Measurements on VO2 (P21/c) find a volume of 9.84 Å³/atom (diffraction). Within PET-OMat-S (machine-learned potential), VO2 [Fm-3m] is found to have a V/N of 9 A^3/atom.

Within MACE-MPA-0 (machine-learned potential), Mg2Sc2N2SO [I4/mmm] is found to have a V/N of 12 A^3/atom.

ZrSi3C4 [R3m] was studied in MACE-MPA-0 (machine-learned potential), where its V/N equals 12 A^3/atom.

Within PBEsol, Mg4TeO7 [R3] is found to have a V/N of 12 A^3/atom.

Within PBEsol, HgMg3S3Te [R3m] is found to have a V/N of 25 A^3/atom.

Within HSE06, TaNbWMn [Imm2] is found to have a V/N of 16 A^3/atom.

Within SCAN+rVV10, YPd [Cmcm] is found to have a V/N of 22 A^3/atom.

Within MACE-MPA-0 (machine-learned potential), NbPt [P4/mmm] is found to have a V/N of 16 A^3/atom.

Within r2SCAN, In3Ga3PAs5 [Pmm2] is found to have a V/N of 25 A^3/atom.

Within LDA, VIrCo [P6_3/mmc] (-0.75% (0001) biaxial strain) is found to have a V/N of 12 A^3/atom.

Within PET-OMat-S (machine-learned potential), MoRuSi [I4mm] is found to have a V/N of 14 A^3/atom.

Within MACE-MPA-0+D3(BJ) (machine-learned potential), ScZn2SbSO5 [P1] is found to have a V/N of 13 A^3/atom.